DFT results

We ran AM05 on MgAu<sub>2</sub>ZnIn (No. 156) (remark: doubtful: it includes the strain energy of another functional's geometry) and found that its formation energy is -0.32 eV/atom.
Experiment gives AgTlTe (Pnma) a volume of 27.63 Å³/atom (diffraction). When AgTlTe (No. 62) is calculated with DFT (r2SCAN), the volume is 28.5 Å³/atom.
We ran hybrid DFT (HSE06) on ordered PtAl<sub>0.25</sub>Ga<sub>0.75</sub>Ge (No. 215) (+2% uniaxial strain along [001]) and found that its density of states within about 0.4 eV of the Fermi level is 0.252 states/eV per atom, its energy relative to the unstrained cell is 1.153 meV/atom and its uniaxial stress, positive in tension is 1.058 GPa.
When La<sub>2</sub>AsTe (No. 166) (-0.5% biaxial strain in the (11-20) plane) is calculated with hybrid DFT (HSE06), the density of states within about 0.2 eV of the Fermi level is 0.363 states/eV per atom, the mean Fermi velocity is 6.480 10⁵ m/s, the energy relative to the unstrained cell is 0.593 meV/atom and the mean in-plane stress, positive in tension is -0.616 GPa.
We ran DFT (r2SCAN) on V6WSn (Pm-3) and found that its phonon-limited resistivity at 300 K is 70.3 μΩ cm.
We ran rev-vdW-DF2 on TaW<sub>2</sub>S<sub>2</sub>Se<sub>4</sub> (No. 156) and found that its density of states within about 0.2 eV of the Fermi level is 0.464 states/eV per atom.
We ran DFT (r2SCAN) on BaPdAgIn (No. 160) and found that its volume is 27.4 Å³/atom.
When SrMg<sub>6</sub>Y (No. 123) is calculated with hybrid DFT (HSE06), the formation energy is -0.02 eV/atom.
We ran DFT (PBEsol) on CrNi5 (F-43m) (remark: not the ground state) and found that its net magnetic moment is 0.21 μB/atom.
We ran r2SCAN+D3(BJ) on Hf2Cl4I3Br (P1) (remark: doubtful) and found that its hole mass (harmonic mean over directions) is 1.861 m_e.
When RbAg<sub>3</sub>Te<sub>2</sub> (No. 164) (+1.6% biaxial strain in the (0001) plane) is calculated with DFT (r2SCAN), the strain normal to the (0001) plane is -2.530 %.
We ran DFT (PBEsol) on K<sub>4</sub>H<sub>2</sub>ClBr (No. 10) and found that its volume is 27.7 Å³/atom.
When ordered In<sub>0.75</sub>Ga<sub>0.25</sub>P<sub>0.25</sub>Sb<sub>0.75</sub> (No. 38) is calculated with DFT (LDA), the density of states within about 0.4 eV of the Fermi level is 0.133 states/eV per atom.
We ran r2SCAN+rVV10 on ordered Sn<sub>0.5</sub>Ge<sub>0.5</sub>S<sub>0.5</sub>Te<sub>0.25</sub>Se<sub>0.25</sub> (No. 6) and found that its volume is 25.5 Å³/atom.
When SnPtS<sub>4</sub> (No. 156) (1 + 1 superlattice) is calculated with LDA (VWN), the hole mass (harmonic mean over directions) is 1.186 m_e.
When ordered Mg<sub>0.8</sub>Zn<sub>0.2</sub>O (No. 71) is calculated with WC, the formation energy is -2.61 eV/atom.